First-principles data

## Ra2MgCl6 (Fm-3m)
HSE06 results
volume: 27 Å³/atom

## RuOsAu3Al3 (P4mm)
r2SCAN results
phonon-limited resistivity at 300 K along the best direction in r2SCAN: 7.77 μΩ cm
ratio of the highest to the lowest resistivity by direction in r2SCAN: 3.97
phonon-limited resistivity at 77 K by Ziman's formula in r2SCAN: 1.95 μΩ cm
rise of the phonon-limited resistivity with temperature at 300 K in r2SCAN: 0.358 % per K
Drude lifetime of the electrons at 300 K in r2SCAN: 16.0 fs
plasma energy in r2SCAN: 5.44 eV

## YThP2 (R-3m)
PBEsol results
rise of pressure for each kelvin at fixed volume and 300 K by PBEsol: 2.32 MPa/K
absolute value of the change of pressure for each kelvin at fixed volume and 300 K by PBEsol: 2.32 MPa/K

## CaMg4Hg (Cmcm)
r2SCAN results
formation energy: -0.2 eV/atom

## CaSn(AsO4)2 (C2/m)
r2SCAN results
volume: 14 Å³/atom

## Li4ZnAl3 (P-4m2)
r2SCAN results
formation energy: -0.2 eV/atom

## ThCo2B2 (I4/mmm)
r2SCAN results
resistivity at 300 K: 13 μΩ cm

## Ba3SrN2F2 (Cm)
DD-r2SCANH with spin-orbit coupling results
calculated band gap: 2.7 eV

## CsSb4O6I (P6/mmm)
r2SCAN+rVV10 results
remark: without LO-TO splitting
highest zone-center phonon: 731 cm-1

## BaCd2 (Imma)
r2SCAN results
volume: 32 Å³/atom

## CaTa2O6 (P-31m)
HSE06 results
calculated least direct gap: 5.93 eV
density: 6.86 g/cm³

## ZnNbOCl4 (Cm)
r2SCAN+rVV10 results
calculated band gap: 0.9 eV

## Mg2Ir3Ge (P-3m1)
r2SCAN results
formation energy: -0.4 eV/atom

## In3VSe4 (I-43m)
PBE results
volume: 29 Å³/atom

## SrMoO4 (I41/amd), temperature: 300
r2SCAN results
lattice thermal conductivity in its best direction at 300 K by the Boltzmann equation in r2SCAN: 4.32 W/(m K)
lattice thermal conductivity in its worst direction at 300 K by the Boltzmann equation in r2SCAN: 3.07 W/(m K)
ratio of the best direction's lattice thermal conductivity to the worst's at 300 K by the Boltzmann equation in r2SCAN: 1.41
mean lattice thermal conductivity with one isotope of each element at 300 K by the Boltzmann equation in r2SCAN: 3.51 W/(m K)
mean width of the phonons, as a share of their frequency, at 300 K by the Boltzmann equation in r2SCAN: 3.8 %
share of the lattice thermal conductivity that is tunnelling between modes at 300 K by the Boltzmann equation in r2SCAN: 9 %

## BaAl2Te4 (P4/nbm)
r2SCAN+rVV10 results
remark: without LO-TO splitting
highest zone-center phonon: 365 cm-1

## LiAuSe (Cmme)
r2SCAN, of the electrons alone, at long wavelengths results
birefringence: 0.520
refractive index: 2.512

## LiPtIn2 (Fm-3m)
r2SCAN results
formation energy: -0.6 eV/atom

## Al5Si5C4N6 (P3m1)
r2SCAN results
magnetic moment: 0.0 μB/atom

## Rb2PtS (Cmcm)
HSE06 results
calculated band gap: 1.8 eV

## CaNb2O6 (Pbcn), temperature: 300
PBEsol results
lattice thermal conductivity in its best direction at 300 K by the Boltzmann equation in PBEsol: 4.91 W/(m K)
mean lattice thermal conductivity with one isotope of each element at 300 K by the Boltzmann equation in PBEsol: 3.39 W/(m K)
share of the heat-carrying phonons' scattering that is by four-phonon collisions at 300 K by the Boltzmann equation in PBEsol: 9 %
free path beyond which half of the heat is carried at 300 K by the Boltzmann equation in PBEsol: 14.8 nm

## Hg2MoTe2O8 (C2/c)
HSE06 results
electronic permittivity: 2.94
lowest optical vibration at Γ: 11 cm⁻¹
highest vibration at Γ, with the longitudinal shift: 1014 cm⁻¹

## LiBr(ClO2) (C2/m)
r2SCAN+D4 results
formation energy: -0.6 eV/atom

## LiNb2S4 (P-3m1)
PBEsol with the coupling to phonons results
Sommerfeld coefficient γ: 10.50 mJ/(mol K²)

## Mg2Hg2Al (I4mm)
r2SCAN results
highest vibration at Γ, without the longitudinal shift: 232 cm⁻¹

## NaAu4Zn2 (I4/mmm)
PBE results
magnetic moment: 0.0 μB/atom

## PtAg (P63/mmc)
phonons alone in PBEsol, at 300 K results
mean free path of electrons at 300 K: 24.5 nm

## zinc-blende GaP
r2SCAN results
volume: 20 Å³/atom
experiment: volume = 20.24 Å³/atom (diffraction)

## Li2TiO3 (Imm2)
G₀W₀@r2SCAN results
calculated excess of the least direct gap over the band gap by G0W0, before the exciton: 0.13 eV

## spinel HgIn2S4
HSE06 results
calculated band gap: 1.4 eV
experiment: band gap = 2.0 eV (spinel, 300 K, direct, optical)

## KSbP2S6 (P21)
HSE06 results
calculated band gap: 3.2 eV
experiment: optical gap = 2.9 eV (give or take 0.1, at room temperature, by diffuse reflectance, on a powder)

## MgRhH (Pmma)
r2SCAN results
volume: 11 Å³/atom